First-principles data

At the LAK level, inverse perovskite lithium barium hydride shows a Poisson's ratio (Voigt–Reuss–Hill average) of 0.128, a polycrystalline longitudinal elastic wave velocity vl of 5.018 km/s, a transverse wave speed cT in a polycrystalline solid of 3.279 km/s and a Debye temperature (elastic) of 451.1 K.
According to MACE-MPA-0 (machine-learned potential), Rh2Sb (Fm-3m) has an atomic volume of 18.2 Å3/atom. When Rh2Sb (Pnma) is measured, the volume is 15.89 Å³/atom (diffraction).
At the PBE level, NaLiTiCoO4 (Cm) (shear strain of +1.5% between the [001] and [010] directions) shows a maximum local spin moment of 2.540 μ_B, a strain energy per atom of -0.309 meV per atom and a stress in shear of 0.650 GPa.
According to PBEsol, Ta3VO10 (Pm) (-1.5% isotropic strain within the (100) plane) (remark: without LO-TO splitting) has a highest-frequency Γ mode without LO–TO splitting of 1027 cm^-1.